Crystal & Space group & System & Method & Remark & Result & lab value \\
\hline
GaTe & - & sheet, +1% uniaxial strain in its plane, at right angles to a shortest lattice vector & PBEsol+D3 & - & calculated energy band gap 1.5 eV & - \\
Mg3Fe3As4 & P-43m & - & PBE & not the ground state & net magnetization 0.5 μB per atom & - \\
FeO & I-4m2 & at 6 GPa & revPBE & - & net magnetization 0.0 μB per atom & - \\
ordered Ga0.5Al1.5O3 & R3 & - & optB88-vdW & - & calculated energy band gap 4.9 eV & Ga0.5Al1.5O3 (alloy, R-3c): band gap 7.88 eV (film, XPS energy-loss onset) \\
SnBiSbSe4 & I-4m2 & - & PBEsol & - & calculated energy band gap 0.0 eV & - \\
CaN2 & I4/mmm & - & RPBE & - & volume per atom 14 Å3/atom & - \\
Mo3Si5C8 & P3m1 & +1.5% biaxial strain in the (0001) plane, other dimensions held & r2SCAN & - & density of states within about 0.4 eV of the Fermi energy 0.391 states/eV per atom; strain-induced change in total energy 7.985 meV per atom; average in-plane stress (tensile positive) 7.577 GPa & - \\
CuAl5 & P-3m1 & -4.5% uniaxial strain along [0001] & PBEsol & - & min. optical phonon freq. at Γ (imag. as negative) 33.54 cm⁻¹ & - \\
Pb2SnHgTe4 & Imm2 & - & PBEsol & doubtful & density of states within about 0.4 eV of the Fermi energy 0.256 states/eV per atom & - \\
TaSn & P-6m2 & - & AM05 & - & density of states within about 0.4 eV of the Fermi energy 1.167 states/eV per atom & - \\
Ru2Ir2Co & R3m & +1.5% uniaxial strain along [0001] & PBEsol & - & strain averaged over the two transverse directions -0.254 % & - \\
CoPt2Fe & P4/mmm & - & LDA & - & net magnetization 1.4 μB per atom & - \\
ThCr2Si2-type LaCo2P2 & - & +2% biaxial strain in the (110) plane & SevenNet-l3i5 (machine-learned potential) & - & strain-induced change in total energy 6.578 meV per atom; average in-plane stress (tensile positive) 3.238 GPa & - \\
TlF & Fm-3m & - & PBEsol & - & volume per atom 21 Å3/atom & TlF (Pma2): volume 21.63 Å³/atom (diffraction) \\
hexagonal FeTe & P6_3/mmc & started as Pnma & LDA & doubtful: it includes the strain energy of another functional's geometry & relative energy E_rel (reference: P63/mmc structure) -1.23 meV per atom & - \\
Sb2WO6 & Aea2 & +1.5% biaxial strain in the (010) plane & HSE06@PBE & - & calculated lowest direct bandgap 2.567 eV & Sb2WO6 (P-1): band gap 2.38 eV (nanostructure, UV-vis absorption edge of a suspension) \\